Calculated properties

Measurements on BaSe (Fm-3m) find a highest zone-centre phonon of 100 cm⁻¹ (infrared reflection TO mode). revPBE+D3 predicts that NaCl-type BaSe (remark: without LO-TO splitting) has a highest phonon wavenumber at q = 0 (without LO–TO splitting) of 109 cm⁻¹.
Measurements on RbCl (Fm-3m) find a highest zone-centre phonon of 118 cm⁻¹ (film, far-infrared transmission). PBE gives B1 RbCl (remark: without LO-TO splitting) a highest phonon wavenumber at q = 0 (without LO–TO splitting) of 102 cm⁻¹.
In experiments on BaWO4 (I41/a), the highest zone-centre phonon is 926 cm⁻¹ (scheelite, single crystal, 300 K, Raman scattering). optB88-vdW predicts that scheelite-type BaWO$_4$ in I4$_1$/a (remark: without LO-TO splitting) has a highest phonon wavenumber at q = 0 (without LO–TO splitting) of 908 cm⁻¹.
vdW-DF2 gives pyrochlore Nd$_2$Zr$_2$O$_7$ (remark: without LO-TO splitting) a highest phonon wavenumber at q = 0 (without LO–TO splitting) of 709 cm⁻¹.
Experimentally, CuO (C2/c) has a highest zone-centre phonon of 633.5 cm⁻¹ (monoclinic tenorite, powder, in situ Raman). r2SCANh gives tenorite (CuO) (remark: it relaxed far from the starting structure; without LO-TO splitting) a highest phonon wavenumber at q = 0 (without LO–TO splitting) of 678 cm⁻¹.
In the lab, Sb2Te3 (R-3m) shows a highest zone-centre phonon of 165 cm⁻¹ (rhombohedral, Raman spectroscopy). rVV10 gives rhombohedral Sb2Te3 in R-3m (remark: without LO-TO splitting) a highest phonon wavenumber at q = 0 (without LO–TO splitting) of 156 cm⁻¹.
In experiments on Ga2S3 (Cc), the highest zone-centre phonon is 411 cm⁻¹ (powder, infrared spectroscopy). MS2 gives monoclinic Ga$_2$S$_3$ in Cc (remark: without LO-TO splitting) a highest phonon wavenumber at q = 0 (without LO–TO splitting) of 407 cm⁻¹.
Experiment gives LuVO4 (I41/amd) a highest zone-centre phonon of 901 cm⁻¹ (Raman). PBE gives zircon LuVO$_4$ (remark: without LO-TO splitting) a highest phonon wavenumber at q = 0 (without LO–TO splitting) of 883 cm⁻¹.
Measurements on CuSbS2 (orthorhombic chalcostibite, Pnma) find a highest zone-centre phonon of 332 cm⁻¹ (film, Raman spectroscopy). BLYP predicts that chalcostibite CuSbS2 in Pnma (remark: without LO-TO splitting) has a highest phonon wavenumber at q = 0 (without LO–TO splitting) of 306 cm⁻¹.
In experiments on ZrS2 (P-3m1), the highest zone-centre phonon is 334 cm⁻¹ (1T trigonal, 300 K, micro-Raman spectroscopy). vdW-DF3-opt2 gives 1T-ZrS2 in P-3m1 (remark: without LO-TO splitting) a highest phonon wavenumber at q = 0 (without LO–TO splitting) of 321 cm⁻¹.
In experiments on BP (F-43m), the highest zone-centre phonon is 794 cm⁻¹ (zinc blende, 300 K, Raman scattering). optB88-vdW gives zinc-blende BP in F-43m (remark: without LO-TO splitting) a highest phonon wavenumber at q = 0 (without LO–TO splitting) of 795 cm⁻¹.
In the lab, CaF2 (Fm-3m) shows a highest zone-centre phonon of 320 cm⁻¹ (fluorite, Raman spectroscopy). vdW-DF2 predicts that CaF2 in Fm-3m (remark: without LO-TO splitting) has a highest phonon wavenumber at q = 0 (without LO–TO splitting) of 315 cm⁻¹.